Simulation summary

| Compound | Space group | System | lab value | Theory | Remark | Result |
|---|---|---|---|---|---|---|
| ScMoO$_{4}$ | P-1, triclinic | neutral missing oxygen atom, oxygen-rich environment | - | r²SCAN | - | E$_{form}$ 5.03 eV |
| Cs$_{2}$Li$_{2}$P$_{2}$Se$_{6}$ | C2/m, monoclinic | - | - | r²SCAN | - | E$_{f}$ -0.92 eV per atom |
| RbNaTiO$_{3}$ | C2/c, monoclinic | - | - | r²SCAN | - | self-trapped electron level depth 1.62 eV; self-trapping energy of the electron polaron 0.61 eV; self-trapping energy of a metal- or metalloid-centered electron polaron 0.61 eV |
| Ti$_{2}$Nb$_{3}$Mo$_{4}$ | P-3m1, trigonal | (11-20) surface | - | r²SCAN | - | oxygen adsorption energy calculated with the r²SCAN functional -2.679 eV |
| Lu$_{2}$Mo$_{3}$O$_{12}$ | C2/c, monoclinic | (010) surface | - | r²SCAN | - | ionization potential (IP) 8.19 eV |
| ZnAu2SnTe3S | Cm | - | - | r2SCAN+rVV10 | - | E$_{f}$ -0.16 eV per atom |
| HfTaN$_{2}$ | P4/mmm, tetragonal | - | - | r2SCAN+rVV10 | - | total magnetic moment per atom 0.00 μB/atom |
| CdZnSn$_{2}$Sb$_{4}$ | I-4, tetragonal | - | - | r2SCAN+rVV10 | - | elastic shear modulus 23 GPa; modulus of elasticity in tension 60 GPa |
| Zr4C3O | Cmmm | - | - | RPBE | - | RPBE adsorption energy of H 0.04 eV |
| Heusler Cu$_{2}$TiIn | - | - | volume = 15.05 Å³/atom (diffraction) | r²SCAN | - | volume 14.9 Å^3/atom |
| CaTm$_{2}$Te$_{4}$ | P2/m, monoclinic | (001) surface | - | r²SCAN | - | surface energy γ 0.43 J/m^2 |
| PtS$_{2}$ | R-3m, rhombohedral | - | PtS2 (P-3m1): band gap = 0.95 eV (layer-type structure), density = 7.85 g/cm³ (300 K) | HSE06+D3 | - | computed E$_{g}$^dir 1.92 eV; computed electronic band gap E$_{g}$ with SOC included 1.50 eV; volumetric mass density 7.68 g/cm^3; ΔE vs. competing phases 29 meV/atom |
| CrMn2AlB4 | Pmmm | (103) surface | - | r²SCAN | - | surface energy γ 1.95 J/m^2 |
| beta-Zr | - | - | volume = 23.72 Å³/atom (diffraction) | r²SCAN | - | volume 22.9 Å^3/atom |
| Ti$_{2}$NbC$_{2}$ | C2/c, monoclinic | (131) surface | - | r²SCAN | - | surface energy γ 2.05 J/m^2 |
| InMo$_{3}$Se$_{3}$ | P6$_{3}$/m, hexagonal | - | - | r²SCAN | - | E$_{f}$ -0.52 eV per atom |
| Ba$_{11}$Sr$_{4}$CdO$_{16}$ | I4/mmm, tetragonal | - | - | r2SCAN0 | - | volume 19.5 Å^3/atom |
| LiCl | P63mc | (10-10) surface, atoms: as cut | - | r2SCAN+rVV10 | - | semilocal ionization energy 7.11 eV; EA (semi-local DFT) 0.47 eV |
| ScPd$_{5}$ | P6/mmm, hexagonal | (11-20) surface | - | r²SCAN | perhaps lowered by a distortion | surface energy γ 0.98 J/m^2 |
| inverse perovskite Eu$_{3}$PbO | - | (100) surface | - | r²SCAN | - | work function φ 2.27 eV |
| Tm3RuZn2 | P4/mmm | neutral Tm vacancy, Tm-rich | - | r²SCAN | - | E$_{form}$ 2.37 eV |
| CdZnGe$_{2}$P$_{4}$ | I-4, tetragonal | substitutional indium impurity at the germanium site | - | r2SCAN, against HSE06's band edges | - | acceptor level above the VBM 0.08 eV; energy separation between the deepest defect level and the nearest band edge 0.08 eV |
| Bi$_{2}$Te$_{2}$O$_{5}$(TeO$_{3}$)$_{2}$ | P2$_{1}$/c, monoclinic | - | - | r²SCAN | - | ε$_{inf}$ 5.01; min. optical phonon freq. (Γ point) 21 cm-1; maximum phonon frequency ω$_{max}$ at Γ (with NAC) 771 cm-1 |
| Tl | P63/mmc | (10-13) surface | Tl (phase not stated): mean surface energy = 0.562 J/m² (525 to 559 K) | r2SCAN+rVV10 | - | surface energy γ 0.56 J/m^2 |
| SrCu$_{2}$S$_{2}$ | I4$_{1}$/amd, tetragonal | - | - | HSE | - | computed band-gap energy 3.07 eV |
| Pr$_{3}$Ni$_{6}$Si$_{2}$ | Im-3m, cubic | - | - | GGA-PBEsol | 4f moments left out | total magnetic moment per atom 0.00 μB/atom |
| CuPd$_{5}$Se$_{8}$ | C2/m, monoclinic | - | - | r²SCAN | - | bulk modulus B 78 GPa |
| LaNi$_{2}$SnSb | P4/nmm, tetragonal | (101) surface, non-spin-polarized | - | r²SCAN | - | work function φ 3.21 eV |
| Zn15MoO16 | Cm | - | - | r²SCAN | - | E$_{f}$ -1.53 eV per atom |
| Cr3Si-type Mo$_{3}$Sn | - | - | - | r2SCAN+rVV10 | - | bulk modulus B 236 GPa |
| B$_{4}$PF$_{9}$ | Pnma, orthorhombic | - | - | derived from HSE06, and from the study of self-trapping (r2SCAN+rVV10, with the carrier's self-interaction removed), with any spin-orbit correction | - | computed band gap (including any spin-orbit correction) minus the self-trapped hole level depth 4.94 eV |
| Ba2HfTiO6 | P4mm | - | BaHf0.5Ti0.5O3 (alloy, amorphous): optical gap = 4.6 eV (film, direct allowed transition fit, spectroscopic ellipsometry) | DD-r2SCANH with spin-orbit coupling | - | computed band-gap energy 4.77 eV |